| Formula | Space group | experiment | Functional | Bulk modulus [GPa] |
|---|---|---|---|---|
| antifluorite Li2Te | - | - | r2SCAN | 27 |
| Tl6Ti2O6S | Pmmn, #59 | - | r2SCAN+rVV10 | 21 |
| TlBi | P63/mmc, #194 | - | LDA | 49 |
| SiC | R-3m, #166 | SiC (phase not stated): bulk modulus = 226 GPa (ceramic, ultrasonic pulse-echo) | r2SCAN | 82 |
| Nb4Ga2C | Fd-3m, #227 | - | r2SCAN | 205 |
| FeBeGe | I4mm, #107 | - | PBEsol | 189 |
| cubic perovskite SrNbO3 | Pm-3m | - | r2SCAN | 190 |
| Zr11VO24 | P1, #1 | - | r2SCAN+U | 204 |
| K3V5O14 | P-1, #2 | - | r2SCAN+rVV10 | 34 |
| KBa3POTe | I4mm, #107 | - | r2SCAN | 31 |
| IrTe3 | P21/c | - | r2SCAN+rVV10 | 38 |
| Na3MgHgSbO6 | C2, #5 | - | r2SCAN | 96 |
| AuGe | Cmcm, #63 | - | r2SCAN | 81 |
| PbLa2S4 | I-42d | - | r2SCAN+rVV10 | 73 |
| montroydite (HgO) | - | bulk modulus = 44 GPa | r2SCAN+D4 | 46 |
| W3FeB3 | Cmcm | - | r2SCAN | 337 |
| La2O2(O2) | P-1 | - | r2SCAN+rVV10 | 88 |
| Y3BiMgSe3 | Pm-3m, #221 | - | PBEsol | 67 |
| Be2GeS4 | Pmn21 | - | r2SCAN | 58 |
| ordered W0.6Mo0.4Te1.2S0.8 | P1, #1 | - | r2SCAN | 28 |
| ZrNi2Be3 | P6/mmm | - | r2SCAN+rVV10 | 165 |
| Sr2AgInP2H2 | P-4m2, #115 | - | r2SCAN | 50 |
| Hg2PI | I-42d, #122 | - | PBEsol | 36 |
| K3Na3MgMn12Ga4As12Te4 | P-3m1, #164 | - | r2SCAN | 36 |
| MgTc2B2 | P4/mbm | - | r2SCAN | 254 |
| Gd2O3 | Ia-3, #206 | bulk modulus = 134 GPa (powder, equation of state) | r2SCAN | 142 |
| Lu3BiMo2O12 | P2, #3 | - | r2SCAN+U | 165 |
| CaTa2O6 | P42/mnm | - | r2SCAN | 189 |
| Sr6Bi3O | Cmc21 | - | r2SCAN+rVV10 | 27 |
| KCr3S3 | P63/m, #176 | - | r2SCAN | 27 |
| Cs3SrSiS4I | P21, #4 | - | r2SCAN | 10 |
| Ag3Sn2Ge3As6 | I-43m, #217 | - | r2SCAN | 60 |